DFT results

* Nb6RhGa intermetallic (No. 200): GGA-PBE average volume per atom 17.3 Å3/atom
* K2Cu9S8 (Pmm2), no spin: r²SCAN average volume per atom 17.8 Å3/atom
* rubidium potassium silver fluoride (RbKAgF6) (No. 8): r²SCAN average volume per atom 15.7 Å3/atom
* A15 V3Sn: GGA-PBE average volume per atom 15.3 Å3/atom; vs experiment: volume = 15.23 Å³/atom (diffraction)
* Tl3In3Se2S4 (No. 166): r²SCAN average volume per atom 25.2 Å3/atom
* S2O3F4 (No. 2): r2SCAN+D4 average volume per atom 13.9 Å3/atom
* hexagonal Tm(OH)3: optB86b-vdW average volume per atom 8.2 Å3/atom
* cesium silver gold chloride (Cs2AgAuCl6) (No. 139): r2SCAN+rVV10 average volume per atom 28.4 Å3/atom; vs experiment: volume = 29.98 Å³/atom (diffraction)
* inverse Heusler Mn2CoSi (No. 216): r2SCAN+rVV10 average volume per atom 11.1 Å3/atom
* ZnMn2O4 (I41/amd): GGA-PBE average volume per atom 11.1 Å3/atom; vs experiment: volume = 10.80 Å³/atom (diffraction)
* NaBF4 (P6222): r²SCAN average volume per atom 13.6 Å3/atom; vs experiment: NaBF4 (Cmcm): volume = 12.11 Å³/atom (diffraction)
* sodium cadmium phosphide (NaCdP) (No. 194): HSE average volume per atom 22.9 Å3/atom
* rubidium lanthanum titanium oxide (Rb2La2Ti3O10) (No. 139): r2SCAN+rVV10 average volume per atom 13.5 Å3/atom
* nickel palladium chloride (Ni2PdCl6) (No. 12): r2SCAN+U average volume per atom 21.9 Å3/atom
* sodium thorium chloride (Na3ThCl7) (No. 186): r2SCAN+rVV10 average volume per atom 25.0 Å3/atom
* Ba2TiOF6 (No. 9): r²SCAN average volume per atom 15.4 Å3/atom; vs experiment: volume = 15.49 Å³/atom (diffraction)
* Li3Cu3V2O8 (Pm): r²SCAN average volume per atom 11.0 Å3/atom
* Co(OH)3 (No. 4): r2SCAN+U+rVV10 average volume per atom 6.8 Å3/atom
* CsAgSiCl6 (No. 2): r²SCAN average volume per atom 30.1 Å3/atom
* beryllium molybdenum oxide (BeMoO4) (No. 216): r²SCAN average volume per atom 19.7 Å3/atom
* potassium platinum oxide (K2PtO2) (No. 71): r²SCAN average volume per atom 16.4 Å3/atom
* ZnPt(CN)2 (Cmc21): r²SCAN average volume per atom 16.2 Å3/atom
* Mo9P (I4/mmm): GGA-PBE average volume per atom 17.2 Å3/atom
* cesium calcium scandium bromide (Cs2CaScBr6) (No. 187): r2SCAN+rVV10 average volume per atom 34.2 Å3/atom
* silver lead copper oxide (Ag4PbCu2O8) (No. 139): r²SCAN average volume per atom 15.3 Å3/atom
* KFePO4 (No. 2): r2SCAN+U average volume per atom 14.1 Å3/atom
* thorium manganese copper germanide (ThMnCuGe2) (No. 131): GGA-PBE average volume per atom 18.1 Å3/atom
* KBaCrF6 (F-43m): r2SCAN+U average volume per atom 14.9 Å3/atom
* double perovskite Ba2MnMoO6 (No. 225): r²SCAN average volume per atom 13.7 Å3/atom; vs experiment: volume = 13.62 Å³/atom (diffraction)
* lanarkite-type Pb2MoO5: GGA-PBE average volume per atom 18.6 Å3/atom; vs experiment: volume = 16.98 Å³/atom (diffraction)
* V6GeSb (No. 200): r²SCAN average volume per atom 14.1 Å3/atom
* rubidium calcium hydride (Rb3Ca2H6) (No. 139): GGA-PBE average volume per atom 22.8 Å3/atom